Simulation summary

Ge5C3 [P-4m2]
functional: TM
D(E) averaged from about 0.2 eV below to about 0.2 eV above EF: 0.239 states/eV per atom

intermetallic HfIr5Al4 [P4/mmm]
functional: r2SCAN
a-axis lattice constant: 2.974 Å
unit-cell parameter c: 16.00 Å
crystallographic density Dx: 14.63 g/cc
average nearest-neighbor distance: 2.608 Å
minimum first-shell distance around Hf: 2.847 Å
distance from Hf to its farthest first-shell neighbor: 2.974 Å

wurtzite CdSe [P63mc]
functional: PBEsol+D3(BJ)
CBM effective mass: 0.07 m_e
measured: electron mass = 0.13 m_e (wurtzite, 300 K)

intermetallic Ta3Ag [Cmmm], external pressure of 8 GPa
functional: EAM (force field)
remark: doubtful: it relaxed to a cell whose proportions differ from the given one's by over 8%
Voigt–Reuss–Hill shear modulus: 50.76 GPa
modulus of elasticity (Hill average): 139.2 GPa
polycrystalline Poisson's ratio ν (Hill average): 0.371
polycrystalline longitudinal sound velocity: 3.991 km s⁻¹
polycrystalline transverse sound velocity: 1.806 km s⁻¹
elastic-constant Debye temperature TD: 234.2 K

Cu3FePdNi3 [P4mm]
functional: HSE06
remark: doubtful: the cell isn't fully relaxed
net magnetic moment μ: 0.80 μB/atom

Nb3PtS8 (niobium platinum sulfide) [P-3m1]
functional: HSE06+D3(BJ)
theoretical energy gap: 0.00 eV

Cs2HI [P4/mbm], (001) plane strained biaxially by -0.5%
functional: PET-OMAD-S+D3(BJ) (machine-learned potential)
cell volume per atom: 37.0 Å³/atom

C10H8N2Te2 [P21/c]
functional: MS0
remark: doubtful: it includes the strain energy of another functional's geometry
formation energy from the elements: 0.06 eV atom⁻¹

C5H8Cl8V2O5 [P21/c]
functional: HSE06+D3(BJ)
theoretical Eg (direct): 2.098 eV

SnO2 (tin oxide) [I4/m]
functional: r2SCAN
a-axis lattice constant: 10.67 Å
unit-cell parameter c: 3.197 Å
crystallographic density Dx: 5.501 g/cc
average nearest-neighbor distance: 2.057 Å
measured: SnO2 (cassiterite, P42/mnm): density = 7 g/cm³ (synthetic)

intermetallic VRe [P21/m], sheared by +4.5% between the [010] and [100] axes
functional: r2SCAN
D(E) averaged from about 0.2 eV below to about 0.2 eV above EF: 0.545 states/eV per atom
average vF: 5.452 10⁵ m/s
strain energy per atom: 13.24 meV atom⁻¹
tangential stress: 6.805 GPa

In2Ga3Al3Sb8 (indium gallium aluminum antimonide) [P3m1]
functional: HSE06
CBM effective mass: 0.08 m_e

Mg2Pb2Zn3S7 (magnesium lead zinc sulfide) [Cm]
functional: HSE06
theoretical energy gap: 1.99 eV

GeIn4STe6 [P-3m1], (0001) plane strained biaxially by -3%
functional: rev-vdW-DF2
cell volume per atom: 28.7 Å³/atom

Rb2HfCl4Br2 [C2/m]
functional: r2SCAN
remark: doubtful
mh* (harmonic average over directions): 1.438 m_e

C16H4I4N4 [P-1]
functional: MVS
theoretical energy gap: 1.61 eV

Fe3Si (iron silicide) [Fm-3m], -1.2% strain applied along the [001] axis
functional: LDA
D(E) averaged from about 0.2 eV below to about 0.2 eV above EF: 1.108 states/eV per atom
average vF: 1.626 10⁵ m/s
DOS spin polarization near EF: 40.26 %
maximum local spin moment: 2.322 μ_B
measured: unstrained Fe3Si (Fm-3m): ordered moment = 1.2 μB (for Fe)

TiGeO4 [I-4], (001) plane strained biaxially by -0.75%
functional: r2SCAN
remark: doubtful
mh* (harmonic average over directions): 3.470 m_e

CaPb2Te2Se [Immm]
functional: PBEsol
cell volume per atom: 31.2 Å³/atom

intermetallic Co4Pd5PtNi2 [P1], ordered, space group P1, 35% unlike pairs
functional: HSE06
remark: doubtful: it includes the strain energy of another functional's geometry
formation energy from the elements: -0.26 eV atom⁻¹

Ca3PSb [Pmmn]
functional: PBEsol
formation energy from the elements: -1.10 eV atom⁻¹

Fe6AlSnC2 (iron aluminum tin carbide) [P4/mmm], ordered, space group P4/mmm, 33% unlike pairs
functional: HSE06
theoretical energy gap: 0.00 eV

intermetallic Hf4PtGa [I422]
functional: PBEsol
D(E) averaged from about 0.2 eV below to about 0.2 eV above EF: 0.983 states/eV per atom

Cr2BiTe6 (chromium bismuth telluride) [P-31m]
functional: r2SCAN+rVV10
D(E) averaged from about 0.2 eV below to about 0.2 eV above EF: 0.521 states/eV per atom
DOS spin polarization near EF: -3.74 %
maximum local spin moment: 3.124 μ_B

Mg3ZnV2O8 (magnesium zinc vanadium oxide) [R-3m], -1.2% strain applied along the [0001] axis
functional: r2SCAN
mean strain normal to the load axis: 0.346 %

2H-SiC, wurtzite starting geometry
functional: r2SCAN
formation energy from the elements: -0.35 eV atom⁻¹
measured: SiC (phase not stated): formation enthalpy = -65.3 kJ/mol (298 K, marked uncertain)

chrysene (C18H12), external pressure of 1.5 GPa
functional: HISS
theoretical energy gap: 3.22 eV
measured: C18H12 (C2/c) at ambient pressure: optical gap = 3.3 eV (20 K, transmission EELS)

K2ScTlCl6 (potassium scandium thallium chloride) [R3], ordered, space group R3, 20% unlike pairs
functional: PET-OMat-S (machine-learned potential)
cell volume per atom: 32.6 Å³/atom

intermetallic ScHfIrCo [F-43m], under biaxial strain of +2% in the (110) plane, other dimensions fixed
functional: MACE-MPA-0 (machine-learned potential)
strain energy per atom: 14.04 meV atom⁻¹
average of the two in-plane principal stresses (tension taken as positive): 6.521 GPa

Bi2OS2 [P4/nmm], (001) plane strained biaxially by -2.25%
functional: rev-vdW-DF2
mh* (harmonic average over directions): 0.186 m_e
strain energy per atom: 13.07 meV atom⁻¹
average of the two in-plane principal stresses (tension taken as positive): -4.162 GPa

intermetallic NbRh5 [Cmmm], (010) plane strained biaxially by -0.8%
functional: PBEsol
theoretical energy gap: 0.00 eV

AsCl3 [R-3], external pressure of 1.5 GPa
functional: GLLB-SC
theoretical energy gap: 5.57 eV